at 1550 nm, r²SCAN carried to HSE06's gap by Miller's rule gives K<sub>2</sub>SeS<sub>2</sub> (space group #36) (wavelength: 1550) a highest phase-matchable effective SHG coefficient at 1550 nm of 66.69 pm/V, a nonlinear optical figure of merit d²/n³ for phase matching at 1550 nm of 425.8 pm²/V², a powder SHG coefficient at 1550 nm of 81.59 pm/V and a largest nonlinear optical coefficient d at 1550 nm with all waves polarised in the same direction of 133.67 pm/V.
DFT (r2SCAN) gives AuPdMn<sub>2</sub> (space group #139) a density of 11.00 g cm⁻³, a cohesive energy (E<sub>coh</sub>) of 3.92 eV per atom and an electronic density of states at the Fermi level N(E<sub>F</sub>) of 0.297 per eV per atom.
DFT (r2SCAN) predicts that Cu<sub>2</sub>HoLiCl<sub>6</sub> (space group #31) (spin-paired calculation) has an enthalpy of formation of -1.7 eV per atom.
r²SCAN with spin-orbit coupling predicts that AlInBi<sub>2</sub>Se<sub>6</sub> (space group #160) has a r2SCAN Rashba coefficient α<sub>R</sub> at the CBM of 1.84 eV Å, a r²SCAN single-axis weight of the spin polarisation at the bottom of the conduction band of 50 %, a r²SCAN-calculated overall uniaxial share of spin polarisation at the conduction band edge of 50 % and a valley splitting energy at the top of the valence band with the r2SCAN meta-GGA of 0.000 meV.
a learned potential, at 300 K with vibrations, on a structure that the potential relaxed and DFT didn't gives ordered Sr<sub>0.5</sub>Ca<sub>0.5</sub>Tl<sub>3</sub> (space group #123) a mean atomic volume at T = 300 K from a machine-learned force field with lattice vibrations of 28.46 Å3/atom.
derived from VASP (r²SCAN) and from harmonic phonons (PBEsol) predicts that MnNiCuTmO<sub>6</sub> (space group #146) has a C<sub>V</sub> per unit volume at 298 K from PBEsol harmonic phonons of 3.06 MJ/(m³·K).
r²SCAN+rVV10 gives BiOAt (space group R-3m) an electron DOS mass of 1.02 m0, a m*<sub>e</sub> along the lightest axis of 0.32 m0, an electron effective mass in the heaviest direction of 0.32 m0, a vertical energy gap from the conduction band edge to the next band up of 2.01 eV, a density of states effective mass of holes m<sub>dh</sub> of 2.33 m0 and an effective hole mass m<sub>h</sub>* along the direction of smallest mass of 0.64 m0.
PBEsol, harmonic gives Al<sub>9</sub>Co<sub>2</sub>Ba (space group #191) (element: Al) a PBEsol rms displacement of Al along one axis at 298 K of 0.084 Å.
r²SCAN+rVV10 predicts that Pb<sub>2</sub>AgNaCl<sub>6</sub> (space group #146) has a density of 4.54 g cm⁻³, a decomposition energy ΔE<sub>d</sub> (compound minus competing phases) of 60 meV atom⁻¹ and a cohesive energy (E<sub>coh</sub>) of 3.20 eV per atom.
r²SCAN+rVV10 gives GaTeI (space group #58) an enthalpy of formation of -0.5 eV per atom.
hybrid DFT (HSE06) gives PbZrO3 (space group R3c) a calculated bandgap energy of 4.1 eV.
DFT (r2SCAN) predicts that TiS<sub>2</sub> (space group #164) has an electronic part of the relative permittivity (ε<sub>el</sub>) of 14.87, a min. optical phonon freq. of 111 cm^-1, a wavenumber of the highest vibrational mode at the Brillouin zone center with TO–LO splitting of 393 cm^-1, a largest principal refractive index of 4.38 and a maximum principal-axis Born charge Z* for Ti of 8.02 e. Measurements on it find an electronic permittivity of 13.7 (in the basal plane, infrared reflectivity).
derived from perturbation theory for the dielectric response (r²SCAN) predicts that Sc<sub>2</sub>Pd<sub>3</sub>Te<sub>3</sub> (space group #44) has a largest principal refractive index of 3.91 and an average Pd BEC of -1.15 e.
DFT (r2SCAN) predicts that stillwellite-type SrBAsO<sub>5</sub> has a density of 4.21 g cm⁻³, a decomposition energy ΔE<sub>d</sub> (compound minus competing phases) of -10 meV atom⁻¹ and a cohesive energy (E<sub>coh</sub>) of 5.53 eV per atom.
r²SCAN+rVV10 gives BaLa7Bi8 (space group Fm-3m) a density of 7.75 g cm⁻³, a decomposition energy ΔE<sub>d</sub> (compound minus competing phases) of 38 meV atom⁻¹, a cohesive energy (E<sub>coh</sub>) of 4.51 eV per atom and an electronic density of states at the Fermi level N(E<sub>F</sub>) of 0.30 per eV per atom.
r²SCAN+rVV10 predicts that KSn3SbTe5 (space group R3m) has a volume of 33 Å3/atom.
r²SCAN+rVV10 predicts that SrK<sub>2</sub>P<sub>6</sub> (space group #191) has a density of 2.32 g cm⁻³, a decomposition energy ΔE<sub>d</sub> (compound minus competing phases) of 27 meV atom⁻¹ and a cohesive energy (E<sub>coh</sub>) of 3.42 eV per atom.
PBE0 predicts that rutile GeO2 (space group P42/mnm) has a calculated E<sub>g</sub> (direct) of 4.55 eV and a density of 6.25 g cm⁻³. When GeO2 (P42/mnm) is measured, the band gap is 4.68 eV (rutile) and the density is 6.24 g/cm³ (tetragonal).
r²SCAN, of the electrons alone gives alpha-ZrNI (space group #59) an optical birefringence of 0.511 and a refractive index n of 2.417.
r²SCAN+rVV10 predicts that ThReB (space group P-6m2) has a density of 13.32 g cm⁻³, a decomposition energy ΔE<sub>d</sub> (compound minus competing phases) of 204 meV atom⁻¹, a cohesive energy (E<sub>coh</sub>) of 7.02 eV per atom and an electronic density of states at the Fermi level N(E<sub>F</sub>) of 0.25 per eV per atom.
r²SCAN+rVV10 predicts that CuLi<sub>4</sub>Cl<sub>5</sub> (space group #160) has a separation ΔE between the top valence band and the next lower band at the hole band edge of 0.00 eV, a minimum CB to CB+1 separation ΔE<sub>min</sub> around the CBM of 1.27 eV, a smallest energy separation to the next band among states near the valence band maximum of 0.00 eV, an energy separation between the CBM and the opposite-spin conduction band edge of 0.00 eV and an energy separation between the VBM and the opposite-spin valence band edge of 0.00 eV.
hybrid DFT (HSE06) gives corundum-type Ga<sub>2</sub>O<sub>3</sub> a calculated bandgap energy of 4.6 eV. Measurements on it find a band gap of 5.1 eV (α, corundum).
DFT (r2SCAN) predicts that Cd<sub>2</sub>BaP<sub>2</sub> (space group #164) has an electron DOS mass of 0.37 m0, a m*<sub>e</sub> along the lightest axis of 0.13 m0, an electron effective mass in the heaviest direction of 3.97 m0, a vertical energy gap from the conduction band edge to the next band up of 1.08 eV, a density of states effective mass of holes m<sub>dh</sub> of 0.84 m0 and an effective hole mass m<sub>h</sub>* along the direction of smallest mass of 0.36 m0.
DFT (r2SCAN) predicts that Na2Nb4O11 (space group Cm) has a calculated bandgap energy of 2.4 eV. When Na2Nb4O11 (C2/c) is measured, the band gap is 3.6 eV (powder).